Calculated properties

Crystal  Space group  Case  Method  Remark  Result  observed
Zn2AuGe  F-43m  -  PET-OMat-S (machine-learned potential)  without LO-TO splitting  highest phonon wavenumber at q = 0 (without LO–TO splitting) 108 1/cm  -
D022 TaGa₃  -  -  DFT (r2SCAN)  -  D(E) averaged from about 0.2 eV below to about 0.2 eV above EF 0.155 states/eV per atom; mean magnitude of the group velocity on the Fermi surface 3.853 10⁵ m/s; directionally averaged resistivity–mean free path product 43.17 10⁻¹⁶ Ω m²; ρ0λ within the basal plane 48.34 10⁻¹⁶ Ω m²; ρλ along the c-axis 35.56 10⁻¹⁶ Ω m²  -
BeZnS₂  #156  -  PBEsol on HSE06 bands+SOC  -  electron mobility averaged over all directions at 300 K 78.50 cm²/Vs; mobility of electrons within the basal plane at T = 300 K 82.73 cm²/Vs; electron mobility (∥ c, 300 K) 70.05 cm²/Vs; electron mobility μn (avg. in strained plane, T = 300 K) 82.73 cm²/Vs; μe,⊥(300 K) along the strain-plane normal 70.05 cm²/Vs; hole mobility at 300 K averaged over x, y and z 52.52 cm²/Vs  -
sphalerite ZnSe  -  -  DFT-LDA  -  volume 21.7 A^3/atom  volume 22.76 Å³/atom (diffraction)
cubic GaP  -  +1.5% biaxial strain in the (001) plane  PBE+rVV10L  doubtful: the k-points may have missed a band edge, or a crossing of bands  effective mass of electrons 0.32 m₀  GaP (F-43m): electron mass 0.25 m_e (n-type, cyclotron mass, B along [100], pulsed-field cyclotron resonance)
TaMo3  Cmmm  -  DFT-LDA  -  E_f -0.08 eV/atom  -
KZnAs  P63/mmc  on the lattice of KZnSb  hybrid DFT (HSE06)  -  calculated Eg (direct) 0.323 eV  -
wurtzite MgO  #186  -  DFT (PBEsol)  -  GH 41.05 GPa; Hill-averaged Young's modulus 109.8 GPa; elastic constant C11 190.9 GPa; elastic constant C12 102.2 GPa; elastic constant C13 97.56 GPa  MgO (Fm-3m): Young's modulus 310 GPa (ceramic, typical value); MgO (phase not stated): shear modulus 132 GPa (100 K, isotropic average)
TaHfC2  P-3m1  -  DFT (PBEsol)  -  Debye characteristic temperature from elastic data 514.2 K  -
LiPdAl₂  #225  -  PET-OMAD-S (machine-learned potential)  -  vL (polycrystal) 5.700 km/s; transverse elastic wave velocity in the polycrystal 3.006 km/s; Debye characteristic temperature from elastic data 417.0 K  -
TaWMoN₃  #156  -  DFT (PBEsol)  -  volume 10.2 A^3/atom  -
Pt₂GeSi  #123  on the lattice of Ru2GeSi  DFT (PBEsol)  -  calculated band gap Eg 0.00 eV  -
CuRhAl₂  #123  -  DFT (PBEsol)  -  K0 172 GPa  -
ZnCd₃O₄  #221  -  DFT (PBE)  -  E_f -1.00 eV/atom  -
Ga₃AlN₄  #121  -  DFT (PBEsol)  -  volume 11.1 A^3/atom  -
ε-TaN  #189  -  DFT (r2SCAN)  -  unit-cell edge length a 5.199 Å; unit-cell edge length c 2.911 Å; mass density 14.25 g/cm³; mean nearest-neighbour distance 2.082 Å  a = 5.191, c = 2.906 Å (ε, hexagonal), density 14.1 g/cm³ (hexagonal, directly measured, not X-ray density)
zincblende InP  #216  +1% biaxial strain in the (111) plane  GW (G₀W₀@PBE)  -  calculated Eg (direct) 1.122 eV  unstrained InP (cubic (-43m), F-43m): band gap 1.35 eV
Li  #229  -  rSCAN  -  D(E) averaged from about 0.2 eV below to about 0.2 eV above EF 0.444 states/eV per atom; mean magnitude of the group velocity on the Fermi surface 9.181 10⁵ m/s  -
Ir2B  Fm-3m  -  DFT (PBEsol)  -  volume 12.3 A^3/atom  -
PbFCl-type CaFCl  -  +3% biaxial strain in the (001) plane, other dimensions held  DFT-LDA  -  effective mass of electrons 0.67 m₀  -
Nb2CP  P63/mmc  -  DFT (PBE)  -  D(E) averaged from about 0.2 eV below to about 0.2 eV above EF 0.316 states/eV per atom  -
cubic ZnTe  -  +0.5% biaxial strain in the (001) plane  Stillinger-Weber (force field)  -  strain energy 0.305 meV/atom; average in-plane stress (tensile positive) 0.346 GPa  -
Ca₂NH  #166  -  PBEsol on HSE06 bands+SOC  -  electron mobility averaged over all directions at 300 K 89.64 cm²/Vs; mobility of electrons within the basal plane at T = 300 K 91.69 cm²/Vs; electron mobility (∥ c, 300 K) 85.56 cm²/Vs  -
Al₂NP  #115  -  PET-OMAD-S (machine-learned potential)  -  K0 123 GPa  -
Ru₃OsAl₈  #71  -  PET-OMAD-S (machine-learned potential)  -  volume 13.7 A^3/atom  -
beta-CoAl  -  +1.5% uniaxial strain along [110]  DFT (r2SCAN)  doubtful  mean magnitude of the group velocity on the Fermi surface 2.904 10⁵ m/s  -
HfZrTi₂N₄  #123  -  DFT (r2SCAN)  -  D(E) averaged from about 0.2 eV below to about 0.2 eV above EF 0.404 states/eV per atom  -
TiS  #187  -  DFT (PBEsol)  -  D(E) averaged from about 0.2 eV below to about 0.2 eV above EF 0.189 states/eV per atom; mean magnitude of the group velocity on the Fermi surface 2.262 10⁵ m/s; GH 112.2 GPa; Hill-averaged Young's modulus 271.7 GPa; elastic constant C11 249.0 GPa; elastic constant C12 87.33 GPa  -
zircon-type LuVO₄  #141  -  DFT (PBEsol)  -  K0 147 GPa  bulk modulus 147 GPa (powder, high-pressure X-ray diffraction in methanol-ethanol)
NiBiSe  #198  on the lattice of PtBiSe  DFT (PBEsol)  -  mean nearest-neighbour distance 2.638 Å; average Ni-site bond length (6 nearest neighbors) 2.672 Å  -
TiB₂  #191  on the lattice of ZrB2  DFT (r2SCAN)  -  room-temperature resistivity 13.7 μΩ cm  unstrained TiB2 (P6/mmm): resistivity 6.7 μΩ cm (single crystal, 298 K, 16.5 and 90 deg orientation to growth axis)
MoWC₂  #187  -  BLYP  -  volume 10.9 A^3/atom  -